First-principles data

AgGaOS (space group Pmm2), ε_biax = -3.6% in the (010) plane, all other strains zero by r2SCAN+D3(BJ) => DOS near EF (about ±0.2 eV) 0.067 states/eV per atom
Pb2ZrTiO6 (space group Pmm2) by PBEsol (remark: doubtful) => hole conductivity effective mass (directional harmonic mean) 0.509 m_0
PbZnS2 (space group P3m1) by PBE+U => CBM effective mass 0.47 m_0
δ′-Ti2N, ε_biax = +1.5% in the (001) plane, all other strains zero by PBEsol => DOS near EF (about ±0.2 eV) 0.441 states/eV per atom, total energy per atom referenced to zero strain 8.673 meV per atom, direction-averaged in-plane stress σip (positive for tension) 7.388 GPa
PdAgCuBi (space group P3m1) by PET-OMAD-S (machine-learned potential) => ΔEf 0.2 eV per atom
Cd2SO (space group P4/mmm) by PBEsol => DOS near EF (about ±0.2 eV) 0.013 states/eV per atom
NbSeTe (space group P6_3mc), at the lattice parameters of MoSeTe by rev-vdW-DF2 => DOS near EF (about ±0.2 eV) 1.202 states/eV per atom
Cd2HgS2Se (space group P3m1) by PET-OMAD-S (machine-learned potential) => ΔEf -0.5 eV per atom
TiWN (space group Cm), (001) plane strained biaxially by -0.75% by r2SCAN => average volume per atom 12 Å3/atom
Pd2Se3S (space group Pc) by PBE (remark: doubtful: it includes the strain energy of another functional's geometry) => ΔEf -0.2 eV per atom
TaVSe5 (space group Pmma) by LDA => average volume per atom 23 Å3/atom
CoPtAl2 (space group P3m1) by PBE => total magnetic moment per atom 0.3 Bohr magnetons per atom
Y2InGaSe6 (space group P-6m2), at a pressure of 16 GPa by PBE (remark: doubtful) => DOS near EF (about ±0.2 eV) 0.023 states/eV per atom
Ba2MnIn2O6 (space group I4/mmm) by PBE+U => largest on-site spin moment 4.150 Bohr magnetons
scheelite-type CaMoO4 by HSE06@PBE => theoretical direct gap Eg,dir 5.197 eV; vs experiment: band gap 4.5 eV (tetragonal scheelite, single crystal, optical absorption)
La3Al3N2O6 (space group Cm), under uniaxial strain of +2.4% in the [001] direction by HSE06@PBE => theoretical direct gap Eg,dir 3.723 eV
cubic MoF6 by HSE06 => theoretical direct gap Eg,dir 6.083 eV
W3Ag (space group R-3m) by PBEsol => ΔEf 0.5 eV per atom
Ge3C (space group P-4m2) by PW91 => DOS near EF (about ±0.2 eV) 0.096 states/eV per atom
InCuF2Cl2 (space group P4mm) by PBE+D3(BJ) => mass per unit volume 4.668 g/cm³, average nearest-neighbor distance ⟨dNN⟩ 2.272 Å, a-axis length 3.623 Å, unit cell dimension c 7.784 Å, mean bond length between the In site and its 4 nearest neighbours 2.087 Å
ZrAu2 (space group I4/mmm) by LDA => DOS near EF (about ±0.2 eV) 0.586 states/eV per atom, mean magnitude of the group velocity on the Fermi surface 2.504 10⁵ m/s
Mg3Zn5O8 (space group Imm2) by HSE06@PBE => theoretical direct gap Eg,dir 3.320 eV
SnGeO2, two-dimensional structure by PBE0@PBE => VBM depth below vacuum 6.6 eV
matlockite-type BaFCl, at a pressure of 1.5 GPa by HSE06@PBE => theoretical direct gap Eg,dir 6.821 eV